Simulation summary

r2SCAN+SOC gives orthorhombic Zn5Pd6Hf (010) (space group Cmmm) (6.0 Å thick film) a WF of 4.49 eV. HISS predicts that tetragonal FeSi2 (110) (space group P4/mmm) (11.4 Å thick film) has a WF of 4.90 eV. When FeSi2 (Cmce) is measured, the work function is 4.7 eV (film, ultraviolet photoelectron spectroscopy). PBEsol gives cubic PdSrP (001) (space group P213) (9.5 Å thick film) a WF of 3.60 eV. PBEsol gives orthorhombic ScLaC (010) (space group Pmmn) (13.7 Å thick film) a WF of 2.74 eV.